Compound, Space group, System, experiment, Theory, Result
B4AsP3, I-42m, -, -, r2SCAN, magnetic moment per atom 0.0 Bohr magnetons per atom
trigonal Hf5Hg3C4, P-3m1, -, -, r²SCAN+rVV10, ΔE_f -0.8 eV/atom
NC–Si–O–Si(O)(O)–OH surface dimer, -, -, -, r²SCAN ΔSCF with a full core hole, O 1s binding energy shift -0.58 eV; Si(2p) core-electron binding energy shift at the right atom 2.93 eV
perovskite lanthanum tungsten nitride, -, -, -, r2SCAN, theoretical density 9.35 g/cm3; formation energy ΔE_cp relative to the most competing phases -93 meV/atom; cohesive energy E_c 6.47 eV/atom
LiTaWO6, R3, -, -, r²SCAN+rVV10, atomic volume 11 Å³ per atom
tetragonal BaAg2Al2, I4/mmm, (112) surface plane, -, PBE, surface energy γ 0.6 J m⁻²
trigonal CsIrPtGe3, P3m1, spin-unpolarized, -, r²SCAN+rVV10, ΔE_f -0.2 eV/atom
LuCoO3, P21/m, -, -, r²SCAN+U, magnetic moment per atom 0.0 Bohr magnetons per atom
Sr4Pd9Ag4H2, R-3m, -, -, r2SCAN, ΔE_f -0.4 eV/atom
NaGe2N3, Cc, start: r²SCAN, -, GW (G0W0 from r²SCAN), calculated band gap E_g 3.4 eV
cubic CeRh2In, Fm-3m, -, -, PBE, ΔE_f -0.6 eV/atom
"InP: InP with 3 P removed, in charge state +1, structure 301f6f", -, -, -, our DFT code (PBEsol), energy relative to the initial configuration -0.28 eV
"BAs, doped with 10^19 cm⁻³ Be, grown at 900 °C with anion share 0.4", -, -, -, VASP (PBEsol), common logarithm of the number of holes per cubic centimeter 19.00; dopant supersaturation -0.384 eV
"P in Si(001) (strain +2.2%, Δμ_Sb = −0.44 eV)", -, -, -, r2SCAN, surface free energy γ_s 0.731 J m⁻²; clearing chemical potential -1.12 eV; chemical-potential margin to the nearest phase boundary 0.65 eV
orthorhombic NaGe3P3, Pmc2_1, -, "optical gap = 2.06 eV (at an unstated temperature, by diffuse reflectance)", r2SCAN, calculated band gap E_g 1.4 eV
1T'-tantalum ditelluride, C2/m, -, "density = 9.4 g/cm³ (monoclinic, 298 K)", r²SCAN+rVV10, theoretical density 9.04 g/cm3; formation energy ΔE_cp relative to the most competing phases -41 meV/atom; cohesive energy E_c 4.88 eV/atom; DOS at the Fermi level 0.34 per eV per atom